| Compound | Symmetry | Functional | Remark | Result | experimental value |
|---|---|---|---|---|---|
| Au2I4Zn | I41/a | HSE06 | - | calculated energy gap 2.72 eV | - |
| AcCaNi4 | P63mc | r²SCAN | - | volume 16.5 A^3/atom | - |
| I2La | I4/mmm | r²SCAN+rVV10 | - | volume 36.1 A^3/atom | volume = 35.81 Å³/atom (diffraction) |
| AlAs on Ga2PAs at +0.5% strain, cation first | - | r²SCAN | positive if it keeps its carrier in the second material | valence band edge offset 0.234 eV; ΔECB -0.0964 eV | - |